Computed values

Crystal & Space group & Case & Theory & Remark & Result & experimental value \\
\hline
Pca2₁ HfO$_2$ with Sc on 6.25% and Ta on 6.25% of the cation sites & - & relaxed lattice parameters and positions (zero stress), one Hf$_{28}$Sc$_2$Ta$_2$O$_{64}$ SQS, no configurational averaging & r2SCAN & not checked against measurements & unit-cell dimension a 5.239 Å; b lattice parameter 5.018 Å; c lattice parameter 5.051 Å & - \\
Pca2₁ Hf$_{0.75}$Zr$_{0.25}$O$_2$ with an uncompensated oxygen-vacancy concentration of 3.12% of the O sublattice & - & relaxed lattice parameters and positions (zero stress), one Hf$_{24}$Zr$_8$O$_{62}$ SQS, no configurational averaging & r2SCAN & not checked against measurements & unit-cell dimension a 5.255 Å; b lattice parameter 5.041 Å; c lattice parameter 5.052 Å & - \\
barium-doped ZrO$_2$ in the polar Pca2_1 phase, Ba on 3.12% of cation sites with compensating V_O on 1.56% of O sites & - & (111) film, +2% biaxial strain, one Zr$_{31}$BaO$_{63}$ SQS & LDA & not checked against measurements & unit-cell dimension a 5.274 Å; b lattice parameter 5.059 Å; c lattice parameter 5.086 Å & - \\
Si-substituted wurtzite Al$_{0.75}$Sc$_{0.25}$N (cation-site fraction 18.8%) with compensating cation vacancies (cation-site fraction 6.25%) & - & relaxed lattice parameters and positions (zero stress), one Al$_{24}$Sc$_{12}$Si$_9$N$_{48}$ SQS, no configurational averaging & PBEsol & not checked against measurements & unit-cell dimension a 3.233 Å; c lattice parameter 4.826 Å & - \\
PtTe & R$\bar{3}$m & - & RPBE & without dispersion, so weakly bound layers or chains may lie too far apart & a-axis length of the hexagonal cell 4.042 Å; hexagonal lattice constant c 21.382 Å & - \\
wz-AlN:Zn,Ti with 16.7% Zn and 16.7% Ti as percentages of all cation sites & - & (0001) film, +2% biaxial strain, one Al$_{32}$Zn$_8$Ti$_8$N$_{48}$ SQS & r2SCAN & not checked against measurements & unit-cell dimension a 3.231 Å; c lattice parameter 4.953 Å & - \\
wz-AlN:Ca,Si with 16.7% Ca and 16.7% Si as percentages of all cation sites & - & (0001) film, +3% biaxial strain, one Al$_{32}$Ca$_8$Si$_8$N$_{48}$ SQS & LDA & not checked against measurements & unit-cell dimension a 3.257 Å; c lattice parameter 4.918 Å & - \\
rutile-phase TiO$_2$ with 1 substitutional Ge on the Ti sublattice per 16-formula-unit supercell & - & stress-free, space group Fmmm, the ideal rutile cell's axes a ≤ b & PBEsol & not checked against measurements & length of lattice vector a 4.584 Å; b-axis lattice constant 4.584 Å; unit cell parameter c 2.938 Å; volume per formula unit 30.86 Å³; largest cell-angle deviation Δθ$_{max}$ from 90° 0.1 degrees & - \\
wz-AlN:In,Y with 12.5% In and 12.5% Y as percentages of all cation sites & - & relaxed lattice parameters and positions (zero stress), one Al$_{36}$In$_6$Y$_6$N$_{48}$ SQS, no configurational averaging & LDA & not checked against measurements & unit-cell dimension a 3.222 Å; c lattice parameter 5.109 Å & - \\
Gd-substituted Ga$_{0.75}$Sc$_{0.25}$N in the zinc blende structure, with a Gd cation site fraction of 2.08% & - & relaxed lattice parameters and positions (zero stress), one Ga$_{35}$Sc$_{12}$GdN$_{48}$ SQS, no configurational averaging & r²SCAN+rVV10 & not checked against measurements & unit-cell dimension a 4.601 Å & - \\
polar orthorhombic (Pca21) ZrO2 with Ba on 6.25% of the cation sites and compensating vacancies on 3.12% of the O sites & - & (111) film at +2% biaxial strain, one quasi-random Zr30Ba2O62 cell & PBEsol & not checked against measurements; the polar phase is strongly distorted & unit-cell dimension a 5.283 Å; b lattice parameter 5.098 Å; c lattice parameter 5.172 Å & - \\
rock-salt MgO with 2 Ca for Mg in 16 formula units & - & one quasi-random cell, stress-free, space group Fmmm, pseudocubic axes a ≤ b ≤ c & PBEsol & not checked against measurements & length of lattice vector a 4.293 Å; b-axis lattice constant 4.293 Å; unit cell parameter c 4.294 Å; volume per formula unit 19.79 Å³; largest cell-angle deviation Δθ$_{max}$ from 90° 0.1 degrees & - \\
Ti$_2$AlN MAX phase & - & - & r2SCAN & - & length of lattice vector a 2.977 Å; unit-cell parameter c 13.620 Å & a = 2.994, c = 13.61 Å (H phase, hexagonal) \\
RP-phase Sr$_3$Ti$_2$O$_7$ with 2 Sn_Ti per 2 f.u. & - & lowest arrangement found, stress-free, space group P21/m, the ideal Ruddlesden-Popper cell's axes a ≤ b & PBEsol & not checked against measurements & length of lattice vector a 3.983 Å; b-axis lattice constant 3.983 Å; unit cell parameter c 20.306 Å; volume per formula unit 161.10 Å³; average cation–anion–cation bond angle between linked octahedra 168.5 degrees; largest cell-angle deviation Δθ$_{max}$ from 90° 0.6 degrees & - \\
12-formula-unit rutile TiO$_2$ cell containing 3 Sc in place of Ti and 1 more in interstitial positions & - & lowest-energy arrangement identified, zero stress, space group P1, ideal rutile cell setting with a ≤ b & PBEsol & not checked against measurements; the rutile cell can't hold a distortion that may lower it & length of lattice vector a 4.716 Å; b-axis lattice constant 4.833 Å; unit cell parameter c 2.990 Å; volume per formula unit 34.06 Å³; largest cell-angle deviation Δθ$_{max}$ from 90° 1.4 degrees & - \\
beta-zirconium monosilicide & Cmcm & - & RPBE & - & length of lattice vector a 3.797 Å; b lattice parameter 10.0116 Å; unit-cell parameter c 3.7897 Å & a = 3.752, b = 9.9, c = 3.749 Å (powder, Debye-Scherrer X-ray diffraction, on the paper's own axes) \\